Calculated properties

C14 TiCr2 [P63/mmc] by vdW-DF3-opt2 -> isotropic shear modulus 70.3 GPa, isotropic Young's modulus 190 GPa, isotropic Poisson's ratio 0.348, elastic constant C11 324 GPa, elastic constant C12 150 GPa, elastic constant C13 156 GPa
Ti2AlC MAX phase [P63/mmc] by RPBE -> formation energy -0.7 eV/atom
B33 ZrPd by BLYP -> formation energy -0.7 eV/atom [measured: ZrPd (Cm): formation enthalpy = -122.6 kJ/mol, or -0.6353 eV/atom (high-temperature mixing calorimetry at 1400 K)]
C15 ZrMo2 [Fd-3m] by vdW-DF-cx -> volume 18 Å³/atom [measured: volume = 18.36 Å³/atom (diffraction)]
Ti2Ag [I4/mmm] by PBE+D3 -> lattice constant a 2.887 Å, lattice constant c 11.888 Å [measured: a = 2.96, c = 11.85 Å (MoSi2 type (C11b), converted to the accepted unit cell)]
Ca12Al14O33 [I-4] by revPBE (remark: the highest of several in any direction) -> LO phonon at Γ 877 cm⁻¹
cubic Co3O4 by LAK (remark: in its own antiferromagnetic order) -> magnetic moment 0.0 μB/atom
aeschynite-type CaTa2O6, geometry optimized with r2SCAN by PBEsol (remark: on the structure from r²SCAN) -> electronic permittivity 4.98